{"compound": "Lu2Pd", "space_group": "I4/mmm", "method": "r²SCAN+rVV10", "net moment [μB/atom]": 0.00}
{"compound": "thallous sulfide (Tl2S)", "space_group": "P6_3/mmc", "method": "the RPA on parting layers (on PBEsol's orbitals, with r²SCAN's spacing and relaxation)", "exfoliation energy by the RPA [meV/Å²]": 16.9}
{"compound": "TiTaNbMo2Tc2", "space_group": "R3m", "method": "r²SCAN", "volume [Å³/atom]": 15.9}
{"compound": "RbMgP", "space_group": "P4/nmm", "method": "HSE", "calculated least direct gap [eV]": 2.36, "calculated band gap with spin-orbit coupling [eV]": 2.26}
{"compound": "KIn4As3Se2", "space_group": "P-4m2", "method": "r²SCAN+rVV10", "energy of formation [eV/atom]": -0.63}
{"compound": "Ba2PtGe2Si", "space_group": "Pmm2", "method": "r²SCAN+rVV10", "bulk modulus [GPa]": 60}
{"compound": "cubic Laves phase CaAl2", "method": "r²SCAN", "mean energy of a set of vacancies [eV]": 1.29}
{"compound": "MgCd2MnTe4", "space_group": "I-4", "method": "r²SCAN", "calculated band gap [eV]": 1.91}
{"compound": "GdTi4C2O4", "space_group": "Cmcm", "system": "(130) surface plane", "method": "r²SCAN", "surface energy [J/m2]": 1.44}
{"compound": "YPt6O8", "space_group": "Pm-3", "system": "slab: large", "method": "r²SCAN", "remark": "−1.19 eV and −1.10 eV on other faces", "adsorption energy of H by r2SCAN [eV]": -1.95}
{"compound": "Mg5TeSe3S", "space_group": "P2_1", "system": "(30-4) surface plane", "method": "r²SCAN", "surface energy [J/m2]": 0.48}
{"compound": "ThPtIn", "space_group": "P-62m", "method": "r²SCAN", "shear modulus [GPa]": 48, "Young's modulus [GPa]": 127}
{"compound": "InGaN2", "space_group": "P-4m2", "experimental value": "In0.5Ga0.5N (alloy, wurtzite, P63mc): band gap = 1.75 eV (film, 295 K, optical absorption)", "method": "HSE", "calculated least direct gap [eV]": 1.08, "calculated band gap with spin-orbit coupling [eV]": 1.07}
{"compound": "zirconium monotelluride (ZrTe)", "space_group": "I4_1md", "method": "r²SCAN+rVV10", "net moment [μB/atom]": 0.00}
{"compound": "Sr2BeSbAs", "space_group": "I4_122", "method": "r²SCAN+rVV10", "density [g/cm³]": 4.65, "energy above competing phases [meV/atom]": 72, "cohesive energy [eV/atom]": 3.69}
{"compound": "Mg4Fe8(PO4)(SO4)7F8", "space_group": "P1", "method": "r²SCAN+U", "bulk modulus [GPa]": 70}
{"compound": "Pb2YSbO6", "space_group": "C2", "method": "r²SCAN", "binding energy of a hydrogen-like donor [meV]": 3.5, "orbital radius of a hydrogen-like donor [Å]": 41.1, "static permittivity that screens a point charge": 50.0}
{"compound": "zinc metavanadate (ZnV2O6)", "space_group": "C2/m", "method": "r²SCAN", "shear modulus [GPa]": 31, "Young's modulus [GPa]": 70}
{"compound": "FeNiP", "space_group": "Pnma", "system": "(111) surface", "method": "r²SCAN", "surface energy [J/m2]": 1.66}
{"compound": "CuAl", "space_group": "P2_13", "experimental value": "CuAl (η, C2/m): density = 5.31 g/cm³", "method": "r²SCAN", "density [g/cm³]": 5.64, "energy above competing phases [meV/atom]": 72, "cohesive energy [eV/atom]": 3.91, "states at Fermi level [per eV per atom]": 0.24}
{"compound": "Ni3Co2O6", "space_group": "C2/m", "method": "r²SCAN+U", "volume [Å³/atom]": 9.3}
{"compound": "La2Co9Si", "space_group": "Immm", "method": "r²SCAN", "energy of formation [eV/atom]": -0.05}
{"compound": "La2HfTaO7F", "space_group": "P-1", "method": "HSE", "static permittivity": 16.9}
{"compound": "LiY2SbO6", "space_group": "P2_1/c", "system": "(101) surface plane", "method": "r²SCAN", "surface energy [J/m2]": 1.28}